compound	space group	system	experiment	method	remark	bulk elastic modulus [GPa]
rubidium molybdate	No. 227	-	-	PBEsol	-	39
monoclinic hafnium oxide	-	-	bulk modulus 195 GPa (X-ray diffraction under pressure)	PBEsol	-	196
2H-aluminum nitride	-	-	bulk modulus 211 GPa (wurtzite)	PBEsol	-	202
AgNiZn	No. 189	-	-	SevenNet-0 (machine-learned potential)	-	114
Cu2InGaO4	No. 164	-	-	PBE	-	130
TiNbMo2N4	No. 8	-	-	MACE-MPA-0 (machine-learned potential)	-	286
LiPd2Sn	No. 225	-	-	PBEsol	-	125
NbMo	Pm-3m	-	-	PBEsol	-	233
ScBiSe2Te	No. 160	-	-	PBE+D3(BJ)	-	41
InScGaAlSe6	R3	-	-	SevenNet-0 (machine-learned potential)	-	67
tungsten dioxide	No. 225	-	-	rev-vdW-DF2	-	309
Cd3SSeTe	No. 156	-	-	PW91	-	46
In8P5As3	No. 6	-	-	SevenNet-0+D3(BJ) (machine-learned potential)	-	59
zinc blende ZnS	No. 216	-	bulk modulus 77.1 GPa (sphalerite, 298 K, adiabatic)	PBEsol	-	80
NiCoSn2	No. 191	-	-	MACE-MPA-0 (machine-learned potential)	-	121
alpha-germanium telluride	-	-	bulk modulus 49.9 GPa	PW91	-	33
Al8Te3Se3S2	Pm	-	-	PET-MAD-S 1.6+D3(BJ) (machine-learned potential)	-	27
bcc molybdenum	-	-	bulk modulus 261.2 GPa (bcc, polycrystal, 298 K)	MACE-MPA-0 (machine-learned potential)	-	307
Ba4PbHf5O15	No. 123	-	-	MACE-MPA-0 (machine-learned potential)	-	163
MnFeCo3Pt3	No. 99	-	-	PET-OMat-S (machine-learned potential)	-	163
Co2PtPdNi4	Pmmm	-	-	MACE-MPA-0 (machine-learned potential)	-	203
TaGe	No. 225	cell parameters taken from HfGe	-	PBE	-	94
Pb2TeS	P4/mmm	-	-	PET-OMat-S (machine-learned potential)	-	47
Al	Fm-3m	-	bulk modulus 75 GPa (pure, soft)	PET-MAD-S 1.6 (machine-learned potential)	-	83
Rh2Sb	No. 225	-	-	PBEsol	-	183
Y2TaNbO8	P2	-	-	SevenNet-0 (machine-learned potential)	-	128
HfWSi	No. 156	-	-	vdW-DF2	-	138
InGa2Sb3	No. 44	-	-	PET-MAD-S 1.6 (machine-learned potential)	-	45
Ga5Al3P3As5	No. 156	-	-	PET-OMAD-S (machine-learned potential)	-	69
Zn4SSe2Te	No. 40	-	-	Stillinger-Weber (force field)	-	75
SnPb	No. 225	cell parameters taken from SnSb	-	PBE	-	53
tetragonal BaTiO3	P4mm	-	bulk modulus 161.92 GPa	rigid-ion Morse (force field)	doubtful	163